Simulation summary

We ran HSE on trigonal SrPbMgH6 (space group P3m1) ([0001]–[1-100] shear strain: +1.2%) and found that its calculated band gap is 2.2 eV. When orthorhombic Ga2BN3 (space group Imm2) is calculated with GAM, the mean electron effective mass is 0.26 m_e. We ran DD-r2SCANH on monoclinic C10Br8N2 (space group P21/c) and found that its calculated smallest direct gap is 4.656 eV. When Fe3Ir (space group P4/mmm) (+1.2% biaxial strain in the (001) plane) is calculated with WC, the density of states within about 0.2 eV of the Fermi level is 0.809 states/eV per atom, the mean Fermi velocity is 3.073 10⁵ m/s, the spin polarisation near the Fermi level is -1.04 % and the largest spin moment on one atom is 2.696 μB. When AlB2-type chromium diboride is calculated with r²SCAN, the elastic constant C12 is 133.8 GPa, the elastic constant C13 is 97.60 GPa, the elastic constant C33 is 392.4 GPa, the elastic constant C44 is 171.0 GPa, the largest spin moment on one atom is 2.082 μB and the Poisson's ratio (Hill average) is 0.183. In the lab, it shows a C12 of 117.3 GPa (single crystal, 300 K, rectangular parallelepiped resonance), a C13 of 119.7 GPa (single crystal, 300 K, rectangular parallelepiped resonance), a C33 of 343.3 GPa (single crystal, 300 K, rectangular parallelepiped resonance), a C44 of 143.1 GPa (single crystal, 300 K, rectangular parallelepiped resonance), an ordered moment of 0.5 μB (hexagonal C32 (AlB2-type), single crystal, for Cr, neutron scattering) and a Poisson's ratio of 0.207 (300 K, Hill average of measured elastic constants). When orthorhombic W2B3 (space group Cmcm) is calculated with MACE-MPA-0 (machine-learned potential), the lowest optical phonon at the zone centre (negative if imaginary) is 54.75 cm⁻¹. We ran PET-OMat-S (machine-learned potential) on tetragonal ZnB2GeN4 (space group I-42m) and found that its shear modulus (Hill average) is 159.7 GPa, its Young's modulus (Hill average) is 393.4 GPa, its elastic constant C11 is 376.0 GPa, its elastic constant C12 is 160.6 GPa, its elastic constant C13 is 167.0 GPa and its elastic constant C33 is 475.6 GPa. We ran PBEsol+DMFT on tetragonal Sc5Co4Ga (space group P4/mmm) and found that its largest lasting moment of a d shell in the paramagnet is 0.257 μB, its largest instantaneous moment of a d shell is 1.428 μB and its mass enhancement of the quasiparticles is 1.456.